Measurements on unstrained CoCl2 (R-3m) find a volume of 21.09 Å³/atom (diffraction).
Task: estimate the vdW-DF-cx result for CdCl2-type CoCl2 (R-3m) (+0.8% uniaxial strain along [11-20]).
Answer: volume 18.9 Å³ per atom

Measurements on NiFe (P4/mmm) find a volume of 11.49 Å³/atom (diffraction).
Q: What does DFT (PBEsol) give for NiFe (R-3m, no. 166)?
A: The volume is 10.9 Å³ per atom.

Q: What does optB88-vdW give for Nb₂CAs (Pmc2₁, no. 26) (pressurized to 4.5 GPa)?
A: The volume is 16.0 Å³ per atom.

Measurements on unstrained LaNbO4 (C2/c) find a volume of 13.85 Å³/atom (diffraction).
Task: estimate the PET-OMAD-S (machine-learned potential) result for LaNbO₄ (lanthanum niobate) (I4₁/a, no. 88) (ε_biax = +1.5% in the (001) plane).
Answer: volume 14.3 Å³ per atom

Q: What does PET-OMat-S (machine-learned potential) give for VNiTa₂Si₂ (Amm2, no. 38) (pressurized to 6 GPa)?
A: The volume is 14.0 Å³ per atom.

Q: What does PBE+U give for K₃Mn₂SbO₆ (C2/m, no. 12)?
A: The volume is 14.3 Å³ per atom.

Q: What does DFT (r2SCAN) give for Ga₄As₃Bi (Pmm2, no. 25)?
A: The volume is 24.8 Å³ per atom.

Q: What does PET-MAD-S 1.6 (machine-learned potential) give for VNbCSi (R3m, no. 160)?
A: The volume is 12.8 Å³ per atom.

Q: What does DFT-LDA give for β-tin nitride?
A: The volume is 15.9 Å³ per atom.

In experiments on PbTiO3 (P4mm) at ambient pressure, the volume is 12.68 Å³/atom (298 K, diffraction).
Task: estimate the PET-OMat-S (machine-learned potential) result for cubic PbTiO3 (Pm-3m) (at 16 GPa).
Answer: volume 11.6 Å³ per atom

Task: estimate the SevenNet-l3i5+D3(BJ) (machine-learned potential) result for In₄Ga₃As₇ (R3m, no. 160) (ε_biax = -1% in the (0001) plane).
Answer: volume 25.8 Å³ per atom

Q: What does DFT (r2SCAN) give for ordered Ta₀.₂₅Nb₀.₇₅As₀.₅P₀.₅ (Cm, no. 8) (ε_biax = +1% in the (001) plane)?
A: The volume is 16.9 Å³ per atom.